Computed values

PBEsol predicts that AlB2-type niobium diboride (+1.5% [11̄00] uniaxial strain, lateral dimensions fixed) has a calculated E_g of 0.00 eV. In the lab, unstrained NbB2 (P6/mmm) shows a band gap of 0 eV (a metal, no gap).

PET-OMat-S (machine-learned potential) gives PtNi₄ intermetallic (R3̄m, no. 166) a bulk elastic modulus of 211 GPa.

GW (G0W0 from PBEsol) gives the indium aluminum nitride InAlN₂ (P3m1, no. 156) a calculated E_g of 1.81 eV. As measured, Al0.5In0.5N (alloy, wurtzite, P63mc) has an optical gap of 2.56 eV (film, sputtered on sapphire, degenerate n-type 10^20-10^21 cm-3, Burstein-Moss shifted).

LAK gives the tantalum aluminum carbide Ta₃AlC₂ (P6₃/mmc, no. 194) a density of states N(E) averaged over approximately E_F ± 0.4 eV of 0.157 states/eV per atom.

PET-OMat-S (machine-learned potential) predicts that AgIn₄AuSn₄ intermetallic (C2, no. 5) (+0.8% isotropic strain within the (010) plane) has an E(ε) − E(0) of 0.473 meV atom⁻¹ and a mean in-plane normal stress in the tension-positive convention of 0.345 GPa.

vdW-DF-cx predicts that SbNbCl8 (C2/m) (at 1 GPa) has a calculated E_g of 0.00 eV.

SevenNet-l3i5 (machine-learned potential) predicts that the cadmium mercury zinc telluride CdHg₃Zn₂Te₆ (P3m1, no. 156) has a bulk elastic modulus of 36 GPa.

BLYP predicts that Ru₂GeSi (P4/mmm, no. 123) (P = 8 GPa) (remark: doubtful) has a density of states N(E) averaged over approximately E_F ± 0.2 eV of 0.174 states/eV per atom.

optB88-vdW gives the scandium yttrium aluminum nitride ScY₂Al₂N₅ (R3m, no. 160) (remark: doubtful: it includes the strain energy of another functional's geometry) a formation energy of -1.51 eV per atom.

rev-vdW-DF2 gives bismuth antimonate (Cmmm, no. 65) (+1.6% isotropic strain within the (001) plane) (remark: doubtful) an electron effective mass m* of 0.36 m_0.

HSE06 predicts that the rubidium gallium tantalum fluoride Rb₄GaTaF₁₂ (P3̄m1, no. 164) has a calculated direct band gap of 6.191 eV.

GFN1-xTB (tight binding) gives a sheet of NbSe2 (+3% uniaxial strain along a shortest lattice vector, other dimensions held) a density of states N(E) averaged over approximately E_F ± 0.2 eV of 1.222 states/eV per atom, an E(ε) − E(0) of 1.992 meV atom⁻¹ and a 2D uniaxial stress σ (positive in tension) of 0.805 N/m.

GFN1-xTB (tight binding) predicts that Ga₅NP₄ (R3m, no. 160) has a bulk elastic modulus of 71 GPa.

r²SCAN predicts that the hafnium titanium selenide Hf₂TiSe₆ (Immm, no. 71) (remark: doubtful: it includes the strain energy of another functional's geometry) has a formation energy of -1.01 eV per atom.

PBEsol gives Co₃NiCu₃Hg intermetallic (P6̄m2, no. 187) a crystal density of 10.82 g/cm3, an average nearest-neighbor distance of 2.485 Å, an a-axis lattice constant of 5.132 Å, a c-axis length of 4.216 Å and an average distance from the Hg site to its 12 nearest neighbors of 2.594 Å.

GFN1-xTB (tight binding) gives Ge₂SiC (P3m1, no. 156) a density of states N(E) averaged over approximately E_F ± 0.2 eV of 0.132 states/eV per atom.

PBEsol gives Cd2Mg6S7Se (Cm) an average volume per atom of 23.5 Å^3/atom.

r²SCAN gives hcp aluminium a c13 of 56.23 GPa, a c33 of 141.6 GPa, a c44 of 20.41 GPa, a Poisson's ratio (Voigt–Reuss–Hill average) of 0.342, a polycrystalline longitudinal sound velocity of 6.854 km s⁻¹ and a transverse sound velocity v_t of the polycrystalline aggregate of 3.356 km s⁻¹. When Al (Fm-3m) is measured, the Poisson's ratio is 0.33 (>99.5% pure), the longitudinal speed of sound is 6420 m/s (298 K, rolled) and the transverse speed of sound is 3040 m/s (298 K, rolled).

rev-vdW-DF2 predicts that AlIn₃B₂N₆ (Cm, no. 8) has a formation energy of -0.23 eV per atom.

PET-OMat-S (machine-learned potential) gives PdTiTe₂S₂ (P2/m, no. 10) an average volume per atom of 23.1 Å^3/atom.

PBEsol predicts that Ti₂CN (P6̄m2, no. 187) has an average volume per atom of 11.3 Å^3/atom.

PBEsol gives Ga₂InN₂Sb (I4̄m2, no. 119) an average volume per atom of 17.7 Å^3/atom.

r²SCAN predicts that the strontium aluminum hafnium oxide SrAl₂HfO₆ (Imm2, no. 44) has an electron effective mass m* of 1.21 m_0.

PBE gives MoNbS₂Se₂ (P3m1, no. 156) (-3.6% isotropic strain within the (0001) plane) a density of states N(E) averaged over approximately E_F ± 0.2 eV of 0.480 states/eV per atom.

PBEsol gives Ge3Si (R-3m) an average volume per atom of 22.0 Å^3/atom.

WC gives thorium monosilicide (P6₃/mmc, no. 194) (B4-type starting model) a density of states N(E) averaged over approximately E_F ± 0.2 eV of 0.346 states/eV per atom and an average v_F of 2.688 10⁵ m/s.

rVV10 gives BiCu (P63/mmc) a density of states N(E) averaged over approximately E_F ± 0.2 eV of 0.429 states/eV per atom and an average v_F of 8.372 10⁵ m/s.

PBEsol gives the iron nickel boride Fe₃NiB₂ (Fmm2, no. 42) a magnetic moment of 0.88 Bohr magnetons per atom.

r²SCAN predicts that GaAlN2 (R3m) (R3m order with 25% unlike pairs) has a relative energy vs. the R3m ordering with 38% heteroatomic pairs of 0.734 meV atom⁻¹.

GLLB-SC predicts that the indium gallium phosphide In₄GaP₅ (Imm2, no. 44) (uniaxial strain ε = +3% along [001]) has a calculated direct band gap of 1.437 eV. When unstrained Ga0.2In0.8P (alloy, F-43m) is measured, the band gap is 1.54 eV (single crystal, 300 K, direct, absorption).

r²SCAN gives the vanadium hafnium tantalum silicide VHfTa₂Si₂ (Amm2, no. 38) (P = 6 GPa) an average volume per atom of 15.6 Å^3/atom.

PBEsol gives the barium strontium ruthenium oxide BaSrRu₂O₆ (Amm2, no. 38) (shear strain of +1.5% between the [001] and [010] directions) an average nearest-neighbor distance of 2.107 Å, a minimum first-shell coordination distance d_min of Ba of 2.651 Å and a first-shell Ba bond distance (max.) of 2.713 Å.